Computed values

L21 Co₂FeSi
functional: SCAN
remark: doubtful: it includes the strain energy of another functional's geometry
formation energy per atom: -0.5 eV atom⁻¹
experiment: formation enthalpy = -154 kJ/mol (powder, 298 K, high-temperature direct synthesis calorimetry)

SrSnO₂ in Pmmn
functional: r2SCAN meta-GGA
a: 3.727 Å
unit cell dimension b: 6.119 Å
length of lattice vector c: 7.410 Å
density ρ: 4.683 g/cm^3
mean nearest-neighbor separation: 2.107 Å

AgGaSnO₄ in I4̄
functional: DFT (PBEsol)
remark: doubtful
hole effective mass (harmonic mean over directions): 2.912 m₀

ordered PbSe₀.₇₅S₀.₂₅ in Cm
functional: BEEF-vdW
formation energy per atom: -0.4 eV atom⁻¹

CoPdAu₂In in P3m1
functional: DFT (PBEsol)
remark: not the ground state
formation energy per atom: 0.1 eV atom⁻¹

TeSe₂ in C2, -1.6% uniaxial strain along [010]
functional: optB86b-vdW
remark: doubtful: it relaxed to a cell whose proportions differ from the given one's by over 8%
E_strain: 0.676 meV per atom
tension-positive uniaxial stress: -0.459 GPa

Ta₂CoRu₅ in I4/mmm
functional: SevenNet-0 (machine-learned potential)
bulk modulus: 266 GPa

Mg₂CdHgTe₄ in Pm
functional: DFT (PBEsol)
remark: without LO-TO splitting
highest optical phonon frequency at Γ: 265 cm^-1

SrPbCl₄ in P4/mmm
functional: DFT (PBEsol)
CBM effective mass: 0.42 m₀

Lu₂Ni₂Ga in Immm
functional: MVS
calculated VBM–CBM gap: 0.0 eV

TiZrV₂N₄ in P3m1
functional: PET-OMat-S (machine-learned potential)
lowest optical phonon frequency at Γ (imaginary shown as negative): 143.1 cm^-1

ordered Sn₀.₁₂₅Ge₀.₁₂₅Si₀.₇₅ in Pm
functional: HSE06 hybrid DFT
calculated VBM–CBM gap: 0.4 eV

ordered In₀.₇₅Ga₀.₂₅ in Pm3̄m
functional: HSE06 hybrid DFT
remark: doubtful: differences from other cells or methods may come from unequal k-meshes, smearings or other settings
electronic density of states near the Fermi level (within about 0.2 eV): 0.414 states/eV per atom
Fermi-surface average of vF: 12.59 10⁵ m/s

HfTaAsP in P6₃mc
functional: r2SCAN meta-GGA
electronic density of states near the Fermi level (within about 0.2 eV): 0.378 states/eV per atom

MoCuAl₄ in R3̄m
functional: r2SCAN meta-GGA
ρ0 × λ (∥ c): 15.51 10⁻¹⁶ Ω m²

CdPb₂S₃ in Immm, -1.6% biaxial strain in the (001) plane
functional: r2SCAN meta-GGA
remark: without LO-TO splitting
highest optical phonon frequency at Γ: 237 cm^-1

BaZnSn in P63/mmc
functional: DFT (PBEsol)
remark: doubtful
300 K lattice-scattering resistivity in the basal plane: 50.96 μΩ cm
ρc (phonon-limited, 300 K): 188.7 μΩ cm
electron-phonon coupling constant λ: 0.173
electronic MFP λe (T = 300 K): 10.46 nm

InAlPSb in Pmm2, -3% biaxial strain in the (001) plane
functional: r2SCAN meta-GGA
calculated minimum direct band gap: 0.563 eV

Pd₃TeS₂Se₃ in P3m1
functional: HSE06+D3(BJ)
electronic density of states near the Fermi level (within about 0.2 eV): 0.324 states/eV per atom

CsBiS2 in R3m
functional: PBEsol+D3(BJ)
hole effective mass (harmonic mean over directions): 1.235 m₀

aluminium (Al) in P6/mmm
functional: r2SCAN meta-GGA
lowest optical phonon frequency at Γ (imaginary shown as negative): -89.98 cm^-1

CsRb₂NbSe₃Te in Cm, +3% uniaxial strain along [010]
functional: DFT (PBEsol)
calculated minimum direct band gap: 1.820 eV

barium aluminum niobate (Ba₂AlNbO₆) in Fm3̄m
functional: rSCAN
remark: doubtful
CBM effective mass: 1.07 m₀

Ba₃ZnCdSb₄ in Cm
functional: r²SCAN+D4+SOC
atomic volume: 34 A^3/atom